[PBEsol] Sr₂InVS₆ (Pmm2): lattice constant a = 4.385 Å, lattice constant b = 8.352 Å, lattice constant c = 6.519 Å, density = 3.710 g/cm³, mean distance to the nearest neighbour = 2.440 Å, shortest distance from V to its first shell of neighbours = 2.140 Å
[PBE] B27 TiSi, -1.2% equibiaxial strain in (100): lattice constant a = 6.609 Å, lattice constant b = 3.607 Å, lattice constant c = 4.951 Å, density = 4.275 g/cm³, mean distance to the nearest neighbour = 2.468 Å, shortest distance from Si to its first shell of neighbours = 2.392 Å [observed: TiSi (Pnma): a = 6.55, b = 3.64, c = 4.99 Å (published cell of synthetic TiSi, on the paper's own axes); unstrained TiSi (Pnma): density 4.21 g/cm³ (X-ray)]
[rev-vdW-DF2] ordered Sn₀.₂₅Ge₀.₇₅Se (Pm), uniaxial [100] strain of -1%: lattice constant a = 4.393 Å, lattice constant b = 3.973 Å, lattice constant c = 11.21 Å, density = 5.540 g/cm³, mean distance to the nearest neighbour = 2.615 Å, shortest distance from Sn to its first shell of neighbours = 2.792 Å
[r²SCAN] LuPtSn (P6̄2m): lattice constant a = 7.407 Å, lattice constant c = 3.952 Å, density = 12.97 g/cm³, mean distance to the nearest neighbour = 2.843 Å, shortest distance from Lu to its first shell of neighbours = 2.990 Å, longest distance from Lu to its first shell of neighbours = 3.287 Å [observed: a = 7.382, c = 3.902 Å (Fe2P type)]
[PBE] CoNiSi₄ (I4₁/amd), uniaxial [110] strain of -1.6%: lattice constant a = 5.345 Å, lattice constant c = 10.84 Å, density = 4.936 g/cm³, mean distance to the nearest neighbour = 2.313 Å, shortest distance from Si to its first shell of neighbours = 2.309 Å, longest distance from Si to its first shell of neighbours = 2.341 Å
[r²SCAN+rVV10] ordered GeS₀.₅Se₀.₅ (Pmn2₁): lattice constant a = 3.705 Å, lattice constant b = 10.79 Å, lattice constant c = 4.500 Å, density = 4.730 g/cm³, mean distance to the nearest neighbour = 2.479 Å
[r²SCAN] RuCo₃Si₈ (R3̄m), under 4 GPa: lattice constant a = 3.730 Å, lattice constant c = 38.29 Å, density = 5.426 g/cm³, mean distance to the nearest neighbour = 2.276 Å, shortest distance from Si to its first shell of neighbours = 2.220 Å, longest distance from Si to its first shell of neighbours = 2.672 Å
[PBE+U] Ni₁₁CdO₁₆ (P4̄m2): lattice constant a = 5.877 Å, lattice constant c = 8.464 Å
[r²SCAN] LiH₂N (I4̄), under 2 GPa: lattice constant a = 4.809 Å, lattice constant c = 10.04 Å, density = 1.313 g/cm³, mean distance to the nearest neighbour = 1.276 Å [observed: LiH2N (I-4) at ambient pressure: density 1.18 g/cm³ (298 K); LiH2N (tetragonal, I-4) at ambient pressure: a = 5.016, c = 10.22 Å]
[PBE] MoCo₂B₄ (Immm): lattice constant a = 3.024 Å, lattice constant b = 3.066 Å, lattice constant c = 12.44 Å, density = 7.402 g/cm³, mean distance to the nearest neighbour = 1.936 Å [observed: a = 3.018, b = 3.079, c = 12.57 Å (diffraction, on the paper's own axes)]
[LDA] TaO₂ (Pa3̄): lattice constant a = 4.993 Å, density = 11.36 g/cm³, mean distance to the nearest neighbour = 2.041 Å [observed: TaO2 (tetragonal, P42/mnm): density 10 g/cm³ (298 K)]
[PBEsol] Ba3ZrTi2O9 (Cmm2), +0.8% biaxial strain in the (100) plane: lattice constant a = 5.671 Å, lattice constant b = 17.23 Å, lattice constant c = 4.192 Å, density = 6.022 g/cm³, mean distance to the nearest neighbour = 2.115 Å, shortest distance from Ba to its first shell of neighbours = 2.796 Å
[PBE] Ru₂Co₂NiSi₁₀ (R3m): lattice constant a = 3.807 Å, lattice constant c = 49.54 Å, density = 5.285 g/cm³, mean distance to the nearest neighbour = 2.350 Å, shortest distance from Ni to its first shell of neighbours = 2.339 Å, longest distance from Ni to its first shell of neighbours = 2.371 Å
[PBE+D3(BJ)] ordered AlSe₀.₅S₀.₅ (P3m1), -0.8% equibiaxial strain in (0001): lattice constant a = 3.607 Å, lattice constant c = 16.05 Å, density = 3.030 g/cm³, mean distance to the nearest neighbour = 2.374 Å, shortest distance from Se to its first shell of neighbours = 2.419 Å, longest distance from Se to its first shell of neighbours = 2.420 Å
[PBEsol] Ni3Fe (R-3m): lattice constant a = 2.460 Å, lattice constant c = 24.18 Å, density = 9.117 g/cm³, mean distance to the nearest neighbour = 2.460 Å, shortest distance from Fe to its first shell of neighbours = 2.460 Å, longest distance from Fe to its first shell of neighbours = 2.463 Å
[PBE] WAlN₂ (P3m1): lattice constant a = 2.996 Å, lattice constant c = 5.805 Å, density = 8.789 g/cm³, mean distance to the nearest neighbour = 1.907 Å